CsCu2I3 (Cmcm) | r2SCAN | cell volume per atom: 36.7 Å3/atom [measured: volume = 35.30 Å³/atom (diffraction)]
trigonal As2SnTl (No. 156) | r2SCAN | ρ: 6.94 g/cm^3 | E_coh: 2.69 eV/atom | density of states at the Fermi energy: 0.424 per eV per atom
monoclinic Br2EuHO (No. 11) | r2SCAN | cell volume per atom: 21.9 Å3/atom
rhombohedral InO3Sc (No. 148) | r2SCAN, of the electrons alone | refractive index n: 2.079 | n_max − n_min: 0.061
TiTaTe4 (P2/c) | r2SCAN+rVV10 | cell volume per atom: 27.4 Å3/atom
tetragonal Ba2Cl11K3Pd2 (No. 139) | r2SCAN+rVV10 | ρ: 3.48 g/cm^3 | decomposition energy (negative if stable): 53 meV/atom | E_coh: 3.68 eV/atom | density of states at the Fermi energy: 0.10 per eV per atom
tetragonal CeGa2Rh2 (No. 129) | PBE | cell volume per atom: 18.6 Å3/atom
SbBO3 (P21/c), no spin | r2SCAN | cell volume per atom: 14.7 Å3/atom
rhombohedral Ge3Mn2O8 (No. 166) | harmonic phonons (r2SCAN+U+rVV10, with PBEsol+U's Born charges) | softest zone-centre optic mode frequency (r²SCAN+U, negative when imaginary): 148 cm^-1 | r2SCAN+U wavenumber of the highest optical mode at Γ excluding the non-analytical term: 715 cm^-1 | lowest vibrational frequency among modes that double the unit cell (r2SCAN with Hubbard U, negative for an unstable mode): 61 cm^-1 | largest imaginary phonon frequency (r2SCAN+U, reported as negative, 0 if none): 0 cm^-1 | highest r2SCAN+U phonon frequency: 755 cm^-1 | mean phonon wavenumber at the r²SCAN+U level: 401 cm^-1
hexagonal O19U8 (No. 193) | r2SCAN+U | E_f: -3.51 eV/atom
orthorhombic Cs2PdS2 (No. 71) | r2SCAN+rVV10 | ρ: 5.08 g/cm^3 | decomposition energy (negative if stable): -42 meV/atom | E_coh: 3.52 eV/atom
rhombohedral MgMnO3 (No. 161) | r2SCAN | largest site-resolved magnetic moment: 2.50 μ_B | saturation magnetic polarisation Js: 0.74 T | min(E_non-FM) − EFM: 1 meV per magnetic atom [measured: MgMnO3 (R-3): ordered moment = 2.527 μB (for Mn, 3 K, powder neutron diffraction)]
NaH2SO4(HSO4) (P1) | r2SCAN | clamped-ion permittivity ε∞ computed with the r2SCAN functional: 2.13
monoclinic AlCrF6Na (No. 7) | r2SCAN+U (remark: the magnetic order is undecided) | largest site-resolved magnetic moment: 3.16 μ_B | saturation magnetic polarisation Js: 0.44 T | min(E_non-FM) − EFM: 0.0 meV per magnetic atom
rhombohedral trifluorosilane (SiHF3) (No. 160) | HSE06 | computed band gap: 10.28 eV
cubic Li2NdTl (No. 225) | r2SCAN | E_f: -0.34 eV/atom